Simulation summary

HSE run on AgCu2Sn4 in R-3m finished: volume = 22 Å³/atom
HSE run on Bi2S3 in P31c, -0.8% biaxial strain in the (0001) plane finished: volume = 26 Å³/atom; vs lab value: unstrained Bi2S3 (Pnma): volume = 25.36 Å³/atom (diffraction)
GGA-PBEsol run on Ti2TaNbNi2Ge10 in I4/mmm finished: volume = 15 Å³/atom
r2SCAN+rVV10 run on GeSb4Se7 in P-3m1, at 2 GPa finished: volume = 25 Å³/atom
non-SCC DFTB (tight binding) run on orthorhombic tridymite (SiO2) in C222_1, +0.8% biaxial strain in the (010) plane finished: volume = 14 Å³/atom; vs lab value: unstrained SiO2 (C2221): volume = 15.08 Å³/atom (diffraction)
MACE-MPA-0 (machine-learned potential) run on CoN in P-6m2 finished: volume = 8 Å³/atom
r2SCAN+rVV10 run on Sr2AlNbO6 in Fm-3m finished: volume = 12 Å³/atom
LDA run on InAl2 in I4/mmm finished: volume = 19 Å³/atom
GGA-PBEsol run on SrOsFeO6 in P-31m (remark: not the ground state) finished: volume = 13 Å³/atom
GGA-PBEsol run on ZrNbN in P4/nmm finished: volume = 14 Å³/atom
r²SCAN run on Pt5Ag3 in R-3m finished: volume = 16 Å³/atom
r2SCAN+D3(BJ)-ATM run on C10H8N2S2 in P2_1/c finished: volume = 11 Å³/atom; vs lab value: volume = 10.94 Å³/atom (153 K, diffraction)
GGA-PBEsol run on Cr7Ni in Im-3m (remark: doubtful) finished: volume = 11 Å³/atom
GGA-PBEsol run on Ti4C2AsSe in P-6m2 finished: volume = 13 Å³/atom
MACE-MPA-0 (machine-learned potential) run on SrPtMnGe2 in I-4m2 finished: volume = 20 Å³/atom
r²SCAN run on Ti2Cu3 in P4/nmm, +1.2% biaxial strain in the (001) plane finished: volume = 14 Å³/atom; vs lab value: unstrained Ti2Cu3 (P4/nmm): volume = 13.67 Å³/atom (diffraction)
r²SCAN run on Nb5Pt2 in I4/mmm finished: volume = 17 Å³/atom
HSE run on MnIr8 in I4/mmm finished: volume = 14 Å³/atom
r²SCAN run on Ga5Bi2AsSb2 in I-4m2 finished: volume = 29 Å³/atom
PET-OMat-S (machine-learned potential) run on Nb2MnCu9 in P4/mmm (remark: not the ground state) finished: volume = 13 Å³/atom
GGA-PBEsol run on Pt6GeSi2 in Cmcm finished: volume = 16 Å³/atom
rev-vdW-DF2 run on NbRe2S4Se2 in P3m1 finished: volume = 20 Å³/atom
r²SCAN run on La2Co3Ga in R-3m finished: volume = 17 Å³/atom
r²SCAN run on Ag2Al2STe3 in Pc, P1 order with 42% unlike pairs finished: volume = 28 Å³/atom
HSE run on Cs2PbTe2 in Ibam, +1.2% biaxial strain in the (001) plane finished: volume = 53 Å³/atom
LDA run on VSi2 in I4/mmm finished: volume = 12 Å³/atom; vs lab value: VSi2 (P6422): volume = 12.82 Å³/atom (diffraction)
HSE run on hexagonal YSF finished: volume = 20 Å³/atom; vs lab value: volume = 19.75 Å³/atom (diffraction)
GGA-PBEsol run on Mg3GaSn4 in Pmmm, +0.5% biaxial strain in the (001) plane finished: volume = 23 Å³/atom
r²SCAN run on K2CdSnI6 in R3 finished: volume = 43 Å³/atom
GGA-PBEsol run on Co3NiGa2 in P-3m1 finished: volume = 11 Å³/atom
PET-OMat-S (machine-learned potential) run on Fe5Si in P-3m1, +0.5% biaxial strain in the (0001) plane finished: volume = 11 Å³/atom
PET-OMat-S (machine-learned potential) run on Ni7Mg in Fm-3m, -1% biaxial strain in the (001) plane finished: volume = 11 Å³/atom